DFT results

According to PBEsol+DMFT, tetragonal Te4Ti5 (I4/m) has a largest lasting moment of a d shell in the paramagnet of 0.251 μB and a largest instantaneous moment of a d shell of 1.704 μB. At the PBEsol level, the (010) monoclinic FeGaPt3 surface (C2/c) (7.2-Å-thick slab) (remark: doubtful) shows a density of states within about 0.2 eV of the Fermi level of 0.940 states/eV per atom and a spin polarisation near the Fermi level of -52.06 %. According to HSE06, rhombohedral NaS2Sc (R-3m) has a lattice constant a of 3.755 Å, a lattice constant c of 19.77 Å, a density of 2.724 g/cm³, a mean distance to the nearest neighbour of 2.661 Å and a shortest distance between two atoms of 2.593 Å. Experimentally, it has a = 3.751 Å (powder diffraction). At the WC level, tetragonal Ge2N4Zr (I-42d) (remark: doubtful: it includes the strain energy of another functional's geometry) shows a formation energy of -0.5 eV/atom. At the HSE06 level, tetragonal C4HfZr4 (I4/m) (remark: doubtful: it includes the strain energy of another functional's geometry) shows a formation energy of -1.0 eV/atom. According to r²SCAN, La3Pt2NiZnSn2 (Amm2) has a lattice constant a of 4.124 Å, a lattice constant b of 13.10 Å, a lattice constant c of 7.547 Å, a density of 9.517 g/cm³, a mean distance to the nearest neighbour of 2.869 Å and a shortest distance between two atoms of 2.691 Å. According to PBEsol, B3N2P (I-4m2) has an electron effective mass of 0.41 m_e. According to r2SCAN+D3(BJ), orthorhombic Br12Ca2HfTh (Pmm2) has a mean distance from Hf to its 8 nearest neighbours of 2.828 Å. At the HSE06 level, a neutral gallium vacancy (site 1 of 2) in triclinic Al2As7Ga2In3 (P1) (28-atom supercell) shows a calculated widest gap near the Fermi level of 0.999 eV and a calculated gap between filled and empty levels of 0.000 eV. According to r²SCAN, a neutral Ti-on-Ir antisite in TiIr2In (P4/mmm) (32-atom cell, from the pure elements) has a formation energy of 1.0 eV. According to PBEsol, a copper-for-zinc substitution in orthorhombic Cd2SSe2Zn (Cmc21) (1 out of 6) (remark: doubtful) has a substitution energy of 1.7 eV. According to rVV10, a sheet of V2Se3 (C2/m) (1 layer) (remark: doubtful: the average over energy may be far from the value at the Fermi level itself, and can even change the other way) has a density of states within about 0.2 eV of the Fermi level of 0.509 states/eV per atom. At the HSE06 level, a (11-20)-oriented slab of InMg2N (thickness t ≈ 8 Å (ordered-cell indices), Sc substitution at the outermost In sites) shows a work function of 3.6 eV. At the r2SCAN+D3(BJ) level, a neutral rubidium-on-lanthanum antisite defect in monoclinic BiLaRb2Se4 (P2/m) (32-atom supercell) (remark: doubtful: the moment doesn't fit the electron count, so bands are partly filled on this k-mesh) shows a net spin moment of the cell of 1.689 μB and a largest spin moment on one atom of 0.103 μB. According to PET-OMAD-S (machine-learned potential), monoclinic Al2As3In4P2Sb (Pm) has a bulk modulus of 57 GPa. At the r2SCAN+SOC level, Pd7Au6Sn3 (P4/mmm) shows a density of states within about 0.4 eV of the Fermi level of 0.352 states/eV per atom.